Formula  Symmetry  System  Functional  Remark  Highest Γ-point phonon frequency [1/cm]  experiment
1T-hafnium diselenide  P-3m1, no. 164  sheared by +1.5% between the [11-20] and [0001] axes  r2SCAN+rVV10  without LO-TO splitting  222  -
WRuIr₂O₈  Cmmm, no. 65  -  DFT (PBE)  without LO-TO splitting  755  -
CaCd₃Zn₂S₆  P3m1, no. 156  -  DFT (PBEsol)  without LO-TO splitting  362  -
ordered Al₀.₅Ga₀.₅As  P-4m2, no. 115  with the lattice vectors of AlGaP₂  PBEsol+D3  without LO-TO splitting  419  -
HfNbCSi  R3m, no. 160  -  SevenNet-l3i5 (machine-learned potential)  without LO-TO splitting  543  -
zincblende Si₀.₅Ge₀.₅  -  sheared by +2.25% between the [110] and [001] axes  GFN1-xTB (tight binding)  without LO-TO splitting  338  Si0.5Ge0.5 (diamond-type random alloy, Fd-3m): highest zone-centre phonon 490 cm⁻¹ (film, 300 K, Raman scattering)
ZnTiH₆  Imma, no. 74  -  PET-OMat-S (machine-learned potential)  doubtful: it relaxed to a cell whose proportions differ from the given one's by over 8%; without LO-TO splitting  1606  -
rubidium tetrachloroplatinate (Rb₂PtCl₄)  P4/mmm, no. 123  -  PET-OMAD-S (machine-learned potential)  without LO-TO splitting  332  -
Hf₂TiVO₈  P2, no. 3  -  MACE-MPA-0 (machine-learned potential)  without LO-TO splitting  736  -
dicopper oxide (Cu₂O)  Pn-3m, no. 224  (001)-plane biaxial strain: +3%  DFT (PBE)  without LO-TO splitting  608  unstrained Cu2O (cuprite, Pn-3m): highest zone-centre phonon 605 cm⁻¹ (single crystal, infrared reflectance with Kramers-Kronig transformation)
ordered Sn₀.₅Ge₀.₅Se₀.₅Te₀.₅  R3m, no. 160  -  optB88-vdW  without LO-TO splitting  168  -
SrAl₂TiO₆  P4/mmm, no. 123  -  MACE-MPA-0 (machine-learned potential)  without LO-TO splitting  875  -
CdSiNSb  P3m1, no. 156  uniaxial ε_[1-100] = +1.5%, ε⊥ = 0  MACE-MPA-0 (machine-learned potential)  without LO-TO splitting  783  -
zirconium(IV) sulfide (ZrS₂)  -  2D sheet, uniaxial strain of +2.4% in the sheet plane, transverse to the shortest primitive vector  MACE-MPA-0 (machine-learned potential)  without LO-TO splitting  306  -
Pb₃SnHf₂O₉  P4/mmm, no. 123  -  MACE-MPA-0 (machine-learned potential)  without LO-TO splitting  731  -
ordered Ga₀.₈Al₀.₂P  I-4, no. 82  -  MACE-MPA-0 (machine-learned potential)  without LO-TO splitting  414  -
ordered Sc₀.₅Ga₀.₂₅Al₀.₂₅N  C2/m, no. 12  -  DFT (PBE)  without LO-TO splitting  645  -
PtAgCu₂  R-3m, no. 166  -  PET-OMAD-S (machine-learned potential)  without LO-TO splitting  234  -
CoPtPd₂Si₄  Pm, no. 6  -  PET-OMat-S (machine-learned potential)  without LO-TO splitting  415  -
TiNiZn₂  P4/mmm, no. 123  -  SevenNet-0 (machine-learned potential)  doubtful: it relaxed to a cell whose proportions differ from the given one's by over 8%; without LO-TO splitting  218  -
Pb5SSe4  I4/mmm  -  DFT (PBEsol)  without LO-TO splitting  184  -
ordered W₀.₅Mo₀.₅S₂  -  2D sheet, +4% equibiaxial in-plane strain  GFN1-xTB (tight binding)  without LO-TO splitting  406  -
Mg₂H₂O₃  -  2D sheet, +0.75% equibiaxial in-plane strain  PET-OMat-S+D3(BJ) (machine-learned potential)  without LO-TO splitting  3848  -
Li₂TaVO₆  R-3, no. 148  with the lattice vectors of Li₂TaAsO₆  MACE-MPA-0+D3(BJ) (machine-learned potential)  without LO-TO splitting  880  -
silicon carbide (SiC)  P-6m2, no. 187  (0001) plane strained biaxially by +3.6%, remaining dimensions unchanged  rev-vdW-DF2  without LO-TO splitting  867  unstrained SiC (3-layer polytype, F-43m): highest zone-centre phonon 795 cm⁻¹ (Raman)
CsMgF3  Pm-3m  -  DFT (PBE)  without LO-TO splitting  288  -
InBN₂  P-4m2, no. 115  +1% [110] uniaxial strain  DFT (PBE)  without LO-TO splitting  861  -
InGa3As4  P-43m  -  GFN1-xTB (tight binding)  without LO-TO splitting  229  -
NbRe₅  Cmmm, no. 65  -  PET-OMAD-S (machine-learned potential)  without LO-TO splitting  224  -
MgAl2  P-3m1  -  DFT (LDA)  without LO-TO splitting  284  -
NiCuAl₂  P2/m, no. 10  -  PET-OMat-S (machine-learned potential)  without LO-TO splitting  387  -
Au6CdZrSe6  R3  -  DFT (PBE)  without LO-TO splitting  237  -